When LaMnCrIr2As12 (P-1) is calculated with SevenNet-0 (machine-learned potential) (remark: without LO-TO splitting), the highest zone-center phonon frequency is 254 cm-1.
We ran PBE on ordered Sn0.25Si0.25Ge0.5 (P-4m2) and found that its volume is 25.7 Å³/atom.
When Ba2BiTaO6 (I4/m) (-1.2% uniaxial strain parallel to [001]) is calculated with HSE06@PBE, the theoretical smallest direct gap is 3.743 eV. In the lab, Ba2BiTaO6 (R-3) shows a band gap of 3.2 eV (film, 40 nm, optical absorption).
When Cd2ZnS2Se (I-4m2) ((001) biaxial strain, ε = +1%) is calculated with PBEsol, the volume is 24.0 Å³/atom.
We ran optB88-vdW on SrMn2SbBi (P3m1) and found that its net magnetic moment is 0.00 μB/atom.
We ran LDA on HgTe (P6422) (remark: doubtful) and found that its density of states within about 0.2 eV of the Fermi level is 0.022 states/eV per atom.
When Fe3CoNi2 (C2/m) is calculated with EAM (force field), the shear modulus (Hill average) is 48.00 GPa, the Young's modulus (Hill average) is 129.2 GPa, the Poisson's ratio (Hill average) is 0.346, the longitudinal speed of sound in a polycrystal is 4.929 km/s, the transverse speed of sound in a polycrystal is 2.394 km/s and the elastic Debye temperature is 356.2 K.
When Mg4V2O7 (Cmce) is calculated with PBE+U, the volume is 10.7 Å³/atom.
We ran LDA on AlBNP (P3m1) and found that its density of states within about 0.2 eV of the Fermi level is 0.202 states/eV per atom.
When BaSrHf2O6 (Fm-3m) is calculated with PET-MAD-S 1.6 (machine-learned potential), the energy relative to the P4/mmm order with 33% unlike pairs is 4.514 meV/atom.
We ran r2SCAN+D4 on Mg2CdZn3O6 (P3m1) ((11-20) biaxial strain, ε = +1.2%) and found that its hole mass (harmonic mean over directions) is 1.176 m_e.
When BeZn3S3Se (R3m) is calculated with RPBE, the formation energy is -0.73 eV/atom.
We ran r²SCAN on Al2AsP (P-4m2) and found that its formation energy is -0.68 eV/atom.
We ran HSE06@PBE on AlGaO3 (R3c) ((11-20) biaxial strain, ε = +1%) and found that its theoretical band gap is 5.54 eV. In the lab, AlGaO3 (alloy, R-3c) shows a band gap of 6.45 eV (film, XPS energy-loss onset).
When a sheet of MoTe2 (+4.8% uniaxial strain along a shortest lattice vector) is calculated with PBE0@PBE, the electron affinity is 3.21 eV.
We ran PET-OMat-S (machine-learned potential) on MnFeCo2 (Imm2) (-1.2% biaxial strain in the (001) plane) and found that its volume is 11.4 Å³/atom.